{"formula": "Cs-Pd-Ga compound Cs4PdGa5", "sg": "I4mm", "xc": "r²SCAN", "volume [Å³/atom]": 32.0}
{"formula": "sodium aluminum hydride NaAlH4", "sg": "Cmc2_1", "xc": "r²SCAN", "volume [Å³/atom]": 10.2, "expt.": "NaAlH4 (I41/a): volume = 11.92 Å³/atom (diffraction)"}
{"formula": "Li2ZrN2", "sg": "P-3m1", "xc": "HSE", "volume [Å³/atom]": 10.0}
{"formula": "zinc indium sulfide Zn2In2S5", "sg": "R3m", "xc": "r2SCAN+rVV10", "volume [Å³/atom]": 21.8, "expt.": "volume = 22.00 Å³/atom (diffraction)"}
{"formula": "B2 PdBe", "sg": "Pm-3m", "xc": "r2SCAN+rVV10", "volume [Å³/atom]": 11.0, "expt.": "volume = 11.13 Å³/atom (diffraction)"}
{"formula": "Li-Ga compound LiGa2", "sg": "Immm", "xc": "r²SCAN", "volume [Å³/atom]": 17.1}
{"formula": "MnS2", "sg": "Pnnm", "xc": "r2SCAN+rVV10", "volume [Å³/atom]": 18.5, "expt.": "MnS2 (Pa-3): volume = 18.76 Å³/atom (diffraction)"}
{"formula": "Ba-Pt-Cu compound BaPt2Cu2", "sg": "I4/mmm", "xc": "r²SCAN", "volume [Å³/atom]": 19.8}